First-principles data

1. tetragonal calcium magnesium zinc nitride (Ca2MgZnN) (space group #123): PBEsol bulk modulus 57 GPa
2. monoclinic intermetallic IrPd5 (space group #12): PET-OMat-S (machine-learned potential) bulk modulus 173 GPa
3. tetragonal intermetallic CrPt5 (space group #123): MACE-MPA-0 (machine-learned potential) bulk modulus 233 GPa
4. monoclinic HfCd4SiO8 (space group #10): MACE-MPA-0 (machine-learned potential) bulk modulus 139 GPa
5. monoclinic LaMgSrBaTe4 (space group #10): HSE06 bulk modulus 41 GPa
6. tetragonal scandium manganese silver carbide (Sc2MnAgC) (space group #123): PET-OMat-S (machine-learned potential) (remark: not the ground state) bulk modulus 96 GPa
7. triclinic strontium selenide (Sr2Se3) (space group #2): PBEsol bulk modulus 42 GPa
8. rhombohedral strontium hexafluoroplumbate(IV) (SrPbF6) (space group #148): PET-MAD-S 1.6+D3(BJ) (machine-learned potential) bulk modulus 51 GPa
9. trigonal InBPSb (space group #156): PBEsol bulk modulus 77 GPa
10. tetragonal intermetallic Cr4ZnGa (space group #129): PBEsol (remark: not the ground state; doubtful) bulk modulus 181 GPa
11. monoclinic hafnium titanium palladium phosphide (Hf2TiPd4P4) (space group #6): PET-OMAD-S (machine-learned potential) bulk modulus 153 GPa
12. hexagonal strontium palladium phosphide (SrPdP) (space group #194): r2SCAN bulk modulus 81 GPa
13. BeCN2 (space group I-42d): r2SCAN bulk modulus 112 GPa
14. monoclinic ZrBi3LiNa2S8 (space group #12): PET-OMat-S (machine-learned potential) bulk modulus 37 GPa
15. orthorhombic intermetallic TlNa2Bi (space group #59): vdW-DF-cx bulk modulus 22 GPa
16. tetragonal intermetallic WCu2Zn (space group #123): HSE06 bulk modulus 166 GPa
17. Y4SeTe2 (space group R-3m): r2SCAN bulk modulus 61 GPa
18. rhombohedral indium aluminum arsenide (In3Al2As5) (space group #166): PET-MAD-S 1.6 (machine-learned potential) bulk modulus 71 GPa
19. tetragonal yttrium scandium selenide (YScSe) (space group #129), in the YScTe lattice: SG4 bulk modulus 39 GPa
20. triclinic ScPS2Se2 (space group #1): r2SCAN bulk modulus 28 GPa
21. cubic intermetallic CsBi2 (space group #227), in the RbBi2 lattice: PBEsol bulk modulus 39 GPa
22. monoclinic cadmium bismuth sulfide (CdBi2S4) (space group #12): MACE-MPA-0 (machine-learned potential) bulk modulus 28 GPa
23. orthorhombic silver aluminum ditelluride (AgAlTe2) (space group #38): MACE-MPA-0 (machine-learned potential) bulk modulus 33 GPa
24. tetragonal niobium ruthenium germanide (Nb5RuGe2) (space group #115): MACE-MPA-0 (machine-learned potential) bulk modulus 198 GPa
25. Sn4SSeTe2 (space group Cmmm): PET-OMAD-S (machine-learned potential) bulk modulus 49 GPa
26. hexagonal intermetallic Ti3Cu2Ga3 (space group #189): MACE-MPA-0 (machine-learned potential) bulk modulus 112 GPa
27. cubic manganese germanide (Mn3Ge) (space group #221): PET-OMat-S (machine-learned potential) bulk modulus 165 GPa; vs experiment: Mn3Ge (hexagonal, P63/mmc): bulk modulus = 66 GPa (resonant ultrasound spectroscopy)
28. PtAg3 (space group P63/mmc), started as Cmcm: PBEsol bulk modulus 130 GPa
29. tetragonal manganese palladium phosphide (MnPdP) (space group #129): MACE-MPA-0 (machine-learned potential) bulk modulus 104 GPa
30. monoclinic barium zinc germanide (Ba2Zn2Ge) (space group #15): r2SCAN bulk modulus 29 GPa
31. SrPdAl2 (space group P21/m): r2SCAN bulk modulus 56 GPa
32. In2BiSe (space group R-3m), on the lattice of In2BiTe: r2SCAN bulk modulus 33 GPa